DFT results

We ran revPBE+D3 on B2 nitinol (space group Pm-3m) and found that its K0 is 179 GPa. Experimentally, it has a bulk modulus of 140 GPa (B2).
When hP12-WB2 (space group P63/mmc) is calculated with BLYP, the K0 is 294 GPa. Experimentally, it has a bulk modulus of 349 GPa (powder, ultrasonic).
We ran PBE+D3 on orthorhombic calcium metagermanate perovskite and found that its K0 is 175 GPa. In experiments on it, the bulk modulus is 194 GPa (orthorhombic perovskite, single crystal, high-pressure single-crystal X-ray diffraction).
We ran vdW-DF3-opt2, Reuss's bound, as under hydrostatic pressure on monoclinic arsenic telluride and found that its K0 is 30 GPa. Experiment gives it a bulk modulus of 24 GPa (powder, high-pressure X-ray diffraction).